At the PBEsol level, Cu2KSe4V (Ama2) (biaxial ε_∥ = -3%, (100) plane) (remark: doubtful) shows a conduction-band effective mass of 2.50 m₀. At the rSCAN level, rhombohedral BaTiO3 (R3m) shows a computed VBM–CBM gap of 3.06 eV. When BaTiO3 (P4mm) is measured, the band gap is 3.3 eV (n-type). According to PBEsol, orthorhombic perovskite potassium niobate (biaxial ε_∥ = -2.25%, (100) plane) has an a-axis lattice constant of 4.004 Å, a b-axis lattice constant of 5.551 Å, a c-axis length of 5.568 Å, a theoretical density of 4.830 g cm⁻³, a mean NN distance of 2.097 Å and a shortest O–X distance (X in the first shell) of 1.913 Å. When KNbO3 (perovskite, Amm2) is measured, a = 4.007 Å (on the paper's own axes). When unstrained KNbO3 (orthorhombic, Amm2) is measured, the density is 4.617 g/cm³. According to PBEsol, Co2PdPt (Pmmm) (biaxial ε_∥ = -1.5%, (001) plane) has a magnetic moment of 1.09 μB/atom. At the r²SCAN level, HfO8Ti2Zr (P422) (uniaxial strain ε = -4.5% along [110]) shows a cell volume per atom of 10.3 Å³/atom. According to r²SCAN, La2FeCoSi2 (P-4m2) (-0.5% biaxial strain in the (100) plane) has a computed VBM–CBM gap of 0.00 eV. At the PBE level, GeHf2O8Sn (Cmm2) (under an applied pressure of 6 GPa) shows a cell volume per atom of 11.7 Å³/atom. According to PBE, VO2 (Pmc21) (+1.5% biaxial strain in the (001) plane) (remark: not the ground state) has a cell volume per atom of 11.1 Å³/atom. As measured, unstrained VO2 (P21/c) has a volume of 9.84 Å³/atom (diffraction). According to r²SCAN, SrCaTa2O6 (I-42m) (remark: doubtful: it includes the strain energy of another functional's geometry) has a heat of formation of -3.11 eV per atom. At the PBEsol level, CoI4K2 (P21/m) (biaxial ε_∥ = +0.8%, (001) plane) shows a cell volume per atom of 39.4 Å³/atom. At the GFN1-xTB (tight binding) level, GeSi5N8 (Pm) (-2% biaxial strain in the (010) plane) shows a cell volume per atom of 11.2 Å³/atom. At the HSE06@PBE level, argutite (germania) shows a computed lowest direct band-gap energy E_dir of 2.962 eV. In experiments on it, the band gap is 4.68 eV (rutile, 10 K, optical absorption). At the PBE level, CNNbTa (Cm) (uniaxial strain ε = +1.2% along [100]) shows a longest Nb–neighbour distance in the first coordination sphere of 2.297 Å and a mean transverse strain ε_trans of -0.325 %. According to LAK, Bi2CaPd4Zr (R-3m) (remark: doubtful: it includes the strain energy of another functional's geometry) has a heat of formation of -0.46 eV per atom. At the revTPSS level, Sn8S3Se3Te2 (Pm) shows a conduction-band effective mass of 0.20 m₀. According to PBE, FeSn2W (P21) (biaxial ε_∥ = +1.6%, (010) plane) has a computed VBM–CBM gap of 0.00 eV.